BeTe (space group F-43m, #216)
functional: GFN1-xTB (tight binding)
volume per atom: 21.4 Å³ per atom

Na2HgCl4 (space group Cmmm, #65)
functional: PBEsol
volume per atom: 25.2 Å³ per atom

MgCaRh2Ge2 (space group P4mm)
functional: r2SCAN
volume per atom: 18.8 Å³ per atom

A15 Ta3Au (space group Pm-3n, #223), (001)-plane biaxial strain: -1%
functional: PBEsol
volume per atom: 17.1 Å³ per atom
lab value: unstrained Ta3Au (Pm-3n): volume = 17.78 Å³/atom (diffraction)